First-principles data

DFT (PBEsol) run on tetragonal Cs3CoBr5 (I4/mcm), spin-restricted finished: volume = 37 Å³ per atom; vs experimental value: Cs3CoBr5 (I4/mcm): volume = 37.39 Å³/atom (diffraction)
PBE0 run on tetragonal LiCoF4 (I41/amd) finished: largest on-site spin moment = 3.246 μ_B; vs experimental value: LiCoF4 (P21/c): ordered moment = 3.62 μB (for Co, at 2 K, by neutron diffraction, on a powder)
DFT-LDA run on rhombohedral ordered Mg0.5Zn0.5O (R-3m) (remark: doubtful: it includes the strain energy of another functional's geometry) finished: energy relative to the P4mm phase = 7.12 meV per atom
DFT (PBE) run on tetragonal Mn3Fe3Sn2N2 (P-4m2) finished: DOS within ~0.2 eV of EF = 0.843 states/eV per atom, degree of spin polarisation around EF = -0.62 %, largest on-site spin moment = 2.188 μ_B
PET-OMat-S (machine-learned potential) run on L11 CoPt finished: formation enthalpy = 0.0 eV/atom; vs experimental value: CoPt (P4/mmm): formation enthalpy = -25 kJ/mol, or -0.13 eV/atom (thermochemical compilation)
DFT (PBE) run on tetragonal Ti5C2N3 (I4/mmm), -3% [001] uniaxial strain finished: a-axis lattice constant = 3.044 angstrom, c = 20.78 angstrom, density = 5.267 g cm⁻³, average nearest-neighbor distance = 2.071 angstrom, minimum first-shell distance around C = 2.063 angstrom, longest C bond length in the first coordination shell = 2.152 angstrom
MACE-MPA-0 (machine-learned potential) run on Pd2Pt3Ni3 (Pmmm) (remark: without LO-TO splitting) finished: ω_max(Γ) = 225 1/cm
PET-OMat-S (machine-learned potential) run on hcp elemental tantalum finished: volume = 19 Å³ per atom; vs experimental value: Ta (P-421m): volume = 18.41 Å³/atom (diffraction)
GW (G0W0@PBE) run on monoclinic In2Al2S3Se (Pm), ε_biax = +0.75% in the (010) plane finished: calculated Eg (direct) = 2.673 eV
vdW-DF-cx run on W2MoC2Si (Amm2), +2.25% shear strain between [001] and [010] finished: DOS within ~0.2 eV of EF = 0.428 states/eV per atom
optB88-vdW run on hexagonal Zn4As2Se (P-6m2) finished: DOS within ~0.2 eV of EF = 0.086 states/eV per atom
PET-OMat-S (machine-learned potential) run on rhombohedral PbHgSeTe (R3m) finished: volume = 39 Å³ per atom
PBE+D3(BJ) run on rhombohedral Sb (R-3m) (remark: doubtful) finished: DOS within ~0.2 eV of EF = 0.079 states/eV per atom
DFT (PBE) run on Co3Ni5B4 (Amm2) finished: longest B bond length in the first coordination shell = 2.265 angstrom
DFT (PBEsol) run on tetragonal indium monophosphide (I4/mcm) (remark: without LO-TO splitting) finished: ω_max(Γ) = 287 1/cm; vs experimental value: InP (zinc blende, F-43m): highest zone-centre phonon = 305 cm⁻¹ (single crystal, 300 K, Raman scattering)
MACE-MPA-0+D3(BJ) (machine-learned potential) run on monoclinic Bi4OSe4Te (Cm) finished: volume = 29 Å³ per atom
DFT (PBE) run on KNaNiF4 (Fmm2), at 2.5 GPa finished: volume = 14 Å³ per atom
PBE+SOC run on WTi2 (I4/mmm), +1.5% biaxial strain in the (001) plane finished: calculated electronic band gap = 0.0 eV
DFT (PBEsol) run on rhombohedral Bi3Sb2Te5 (R-3m), -1% [0001] uniaxial strain finished: volume = 31 Å³ per atom
MACE-MPA-0 (machine-learned potential) run on 9R-barium metagermanate (R-3m) finished: formation enthalpy = -2.3 eV/atom
DFT (PBEsol) run on monoclinic Pt3Se4Te2 (C2/m) finished: DOS within ~0.2 eV of EF = 0.293 states/eV per atom
r2SCAN meta-GGA run on monoclinic Ga2AlSb3 (Cm), Imm2 atomic arrangement finished: calculated electronic band gap = 0.9 eV
AM05 run on cubic CsBaI3 (Pm-3m) finished: formation enthalpy = -2.0 eV/atom
DFT (PBEsol) run on rhombohedral RbLiTa2O6 (R3m) finished: effective mass of electrons = 0.58 mₑ